Mg2PBr (space group P3m1); DFT (LDA) (remark: doubtful); hole mass (harmonic mean over directions) 0.380 m_e
tetragonal Mn₂Ni (space group P4/nmm, no. 129); DFT-PBEsol; volume 10 Å³/atom
cubic NaCaIn₃P₄ (space group P-43m, no. 215); PBE+D4; formation energy -0.3 eV/atom
FeCoPdAu (space group Pmmm); SevenNet-l3i5 (machine-learned potential) (remark: without LO-TO splitting); highest zone-center phonon 214 cm-1
hexagonal NiFe₉ (space group P-6m2, no. 187); LAK; density of states within about 0.2 eV of the Fermi level 1.007 states/eV per atom; spin polarisation near the Fermi level -77.12 %; largest spin moment on one atom 2.856 μB [experiment: Fe0.9Ni0.1 (alloy, Im-3m): ordered moment 2.41 μB (polycrystal, for Fe, 298 K, disordered, neutron scattering)]
hexagonal K₅AuAs₂ (space group P6₃/mmc, no. 194), +1.6% (10-10) biaxial strain, out-of-plane dimension fixed; HSE06@PBE; calculated band gap 0.9 eV
orthorhombic Zr₂PtNi (space group Amm2, no. 38); DFT-PBEsol; longest distance from Ni to its first shell of neighbours 2.900 Å
orthorhombic HfGeO₄ (hafnium germanate) (space group Cmmm, no. 65); SevenNet-l3i5 (machine-learned potential); lowest optical phonon at the zone centre (negative if imaginary) 136.3 cm⁻¹
hexagonal ordered W₀.₅Mo₀.₅Te₂ (space group P-6m2, no. 187); GW (G0W0@PBE); calculated band gap 1.0 eV
MnGaAlS₄, two-dimensional structure, uniaxial strain of +1.5% in the sheet plane, transverse to the shortest primitive vector; DFT-PBE; calculated band gap 0.0 eV
face-centered cubic nickel; WC; magnetic moment 0.6 μB/atom [experiment: saturation moment per atom 0.61 μB (fcc, 298 K)]
orthorhombic HfZr₃CN₃ (space group Amm2, no. 38); PET-OMat-S (machine-learned potential); lowest optical phonon at the zone centre (negative if imaginary) 120.1 cm⁻¹
rhombohedral Ge₂Si₃C₃Sn₂ (space group R3m, no. 160); DFT-PBE; density of states within about 0.2 eV of the Fermi level 0.117 states/eV per atom
trigonal Li₂HgGa₂As (space group P3m1, no. 156); PET-OMAD-S (machine-learned potential); volume 19 Å³/atom
zinc-blende gallium antimonide, biaxial ε∥ = -3%, (111) plane; DFT-PBE (remark: without LO-TO splitting); highest zone-center phonon 225 cm-1 [experiment: unstrained GaSb (zinc blende, F-43m): highest zone-centre phonon 225.6 cm⁻¹ (Raman scattering)]
tetragonal Hf₅C₂N₃ (space group I4/mmm, no. 139), uniaxial [001] strain of -1.2%; DFT (LDA); density of states within about 0.2 eV of the Fermi level 0.229 states/eV per atom
trigonal B₂NP (space group P3m1, no. 156); DFT-PBE; lowest optical phonon at the zone centre (negative if imaginary) 274.5 cm⁻¹
HfZrS₂Se₂, two-dimensional structure, under an in-plane biaxial strain of -0.75%; DFT-PBE; mean distance to the nearest neighbour 2.599 Å; height between the outermost atoms 3.263 Å; shortest distance from Zr to its first shell of neighbours 2.573 Å; longest distance from Zr to its first shell of neighbours 2.700 Å
wurtzite LiF (space group P63mc), at 6 GPa; DFT-PBEsol; enthalpy relative to the rocksalt structure 65.26 meV/atom
orthorhombic PbS (lead(II) sulfide) (space group Cmcm, no. 63), in the SnS lattice; rev-vdW-DF2 (remark: doubtful); hole mass (harmonic mean over directions) 0.241 m_e [experiment: unstrained PbS (Fm-3m): hole mass 0.1 m_e]
CeTi2Ge2Sb (space group P4mm); DFT-PBEsol (remark: doubtful: it includes the strain energy of another functional's geometry); formation energy -0.4 eV/atom
cubic VNiSi (space group F-43m, no. 216); DFT-PBEsol; volume 13 Å³/atom
trigonal ordered WS₀.₅Se₁.₅ (space group P-3m1, no. 164), ordered P-3m1 structure with 5% unlike-atom pairs; rev-vdW-DF2; density 8.842 g/cm³; mean distance to the nearest neighbour 2.504 Å; lattice constant a 3.268 Å; lattice constant c 25.86 Å
tetragonal BaCaSn₂O₆ (space group P4/mmm, no. 123); DFT-PBEsol; volume 14 Å³/atom
hexagonal GeS (germanium monosulfide) (space group P6₃mc, no. 186); vdW-DF-C09; volume 25 Å³/atom [experiment: GeS (Pnma): volume 20.54 Å³/atom (diffraction)]
monoclinic ordered Hf₁.₅Zr₁.₅N₂ (space group Cm, no. 8), uniaxial [001] strain of -1%; DFT-PBEsol; longest distance from Zr to its first shell of neighbours 2.300 Å; mean transverse strain 0.272 %
hexagonal PtSSe (space group P-6m2, no. 187); PBE+D3(BJ); volume 19 Å³/atom
3R-MoSSe (space group R3m), +1% uniaxial strain along [11-20]; SevenNet-l3i5+D3(BJ) (machine-learned potential); energy relative to the unstrained cell 0.727 meV/atom; uniaxial stress, positive in tension 1.271 GPa
Sc₂SeTe₂, two-dimensional structure, in-plane uniaxial ε = +3%, ⊥ shortest lattice translation, other dimensions kept constant; hybrid DFT (HSE06); calculated band gap 1.5 eV
trigonal NbSn₂S₅Se (space group P3m1, no. 156); PBE+D3(BJ); density of states within about 0.2 eV of the Fermi level 0.288 states/eV per atom
orthorhombic ZrNiSi₂ (space group Pmn2₁, no. 31), biaxial ε∥ = -0.8%, (001) plane; DFT (LDA); volume 14 Å³/atom
cubic AgCu₂In (space group F-43m, no. 216); WC; density of states within about 0.2 eV of the Fermi level 0.266 states/eV per atom; mean Fermi velocity 12.88 10⁵ m/s